DFT results

With PET-MAD-S 1.6 (machine-learned potential), we obtain for Sc4AsN3 (space group Cm, #8) (remark: without LO-TO splitting) a highest phonon wavenumber at q = 0 (without LO–TO splitting) of 591 cm^-1. With LDA, we obtain for perovskite barium zirconium sulfide a computed E_g^dir of 0.577 eV. When BaZrS3 (Pnma) is measured, the band gap is 1.85 eV (distorted perovskite, ceramic, optical measurement). Calculations on NbHf2O6 (space group P-3m1, #164) ([1-100] axis strained uniaxially by +1.5%) with PBEsol yield a volume of 10 Å³ per atom. With PBE, we obtain for BiLi6KO6 (space group R-3m, #166) (+1.5% uniaxial deformation along [1-100], cell otherwise fixed) (remark: without LO-TO splitting) a highest phonon wavenumber at q = 0 (without LO–TO splitting) of 542 cm^-1. With PBE, we obtain for OsZr (space group Pm-3m, #221) a volume of 18 Å³ per atom. In the lab, it shows a volume of 17.37 Å³/atom (diffraction). With AM05, we obtain for ZrSiS (space group P4/nmm) (+1.6% uniaxial strain along [100]) a strain energy per atom of 3.007 meV atom⁻¹ and an axial stress under uniaxial loading (tensile positive) of 3.567 GPa. Calculations on ordered TiGe0.5Si1.5 (space group C222, #21) with r2SCAN yield a maximum distance from Ti to its first-shell neighbors of 2.811 Å. Calculations on HfTiVN3 (space group P3m1) (on the lattice of HfTiNbN3) with PBE+SOC yield a computed bandgap of 0.0 eV. With PBEsol, we obtain for AlRu2Mo (space group Fm-3m, #225) (under 3 GPa) a lowest optical phonon frequency at Γ (imaginary shown as negative) of 157.1 cm^-1. Calculations on AgLi4F5 (space group C2/m, #12) (biaxially strained by +1.5% in the (001) plane) with PBEsol yield a volume of 10 Å³ per atom. Calculations on Fe3AsO7 (space group R3m, #160) with CHGNet 0.3.0 (machine-learned potential) yield a shear modulus (VRH average) of 29.48 GPa, a Hill-averaged Young's modulus of 79.73 GPa, a second-order elastic constant C11 of 117.0 GPa, a second-order elastic constant C12 of 67.21 GPa, a second-order elastic constant C13 of 75.56 GPa and a second-order elastic constant C33 of 146.5 GPa. With PET-OMat-S (machine-learned potential), we obtain for ordered Zr0.5Ti0.5Si (space group Pmn21, #31) (biaxially strained by -2% in the (010) plane) a strain energy per atom of 11.27 meV atom⁻¹ and a half-trace of the in-plane stress tensor (compression negative) of -5.510 GPa. Calculations on FePtNi2 (space group P2/m) with EAM (force field) yield a volume of 12 Å³ per atom. With PBEsol, we obtain for Nowotny–Juza lithium zinc phosphide (biaxially strained by -2% in the (001) plane) a lowest optical phonon frequency at Γ (imaginary shown as negative) of 239.1 cm^-1, a mean clamped-ion dielectric constant of 9.889 and an isotropically averaged refractive index n(λ → ∞) of 3.145. With vdW-DF, we obtain for AlGaIn2As4 (space group Pm, #6) (biaxially strained by -1% in the (001) plane) (remark: doubtful: so small a gap may close between the k-points) a computed bandgap of 0.1 eV. With PBEsol, we obtain for GaAl5N6 (space group P31m, #157) a shear sound speed (polycrystalline) of 5.586 km/s and a Debye temperature (elastic) of 840.7 K. With WC, we obtain for ordered KCl0.5Br0.5 (space group C2/m, #12) a direction-averaged hole mass m_h (harmonic mean) of 1.601 mₑ. Calculations on TiTaSi2 (space group R-3m, #166) (biaxially strained by -1% in the (0001) plane) with PBEsol yield an ε_zz (z normal to the (0001) plane) of 1.561 %. Calculations on NbTa2Ti3C6 (space group P3m1, #156) (+2.4% biaxial (0001) strain at constant perpendicular cell length) with PBEsol yield a computed bandgap of 0.0 eV. With vdW-DF-cx, we obtain for NbV2TiO8 (space group Cmmm, #65) a magnetic moment of 0.3 Bohr magnetons per atom. With PBEsol, we obtain for MoSi7C8 (space group R3m) (+1% uniaxial strain along [0001]) a volume of 11 Å³ per atom. Calculations on Al2LuLaO6 (space group P-3m1, #164) (under 3 GPa) with PBEsol yield a volume of 12 Å³ per atom. With PBEsol, we obtain for Al8AgCuNi2Pt4 (space group Imm2, #44) a density of states N(E) averaged over approximately E_F ± 0.4 eV of 0.293 states/eV per atom. With LDA, we obtain for Sc2Ge2Se5 (space group P-3m1, #164) a direction-averaged hole mass m_h (harmonic mean) of 0.773 mₑ, a shear modulus (VRH average) of 25.61 GPa, a Hill-averaged Young's modulus of 64.68 GPa, a second-order elastic constant C11 of 109.7 GPa and a second-order elastic constant C12 of 28.75 GPa.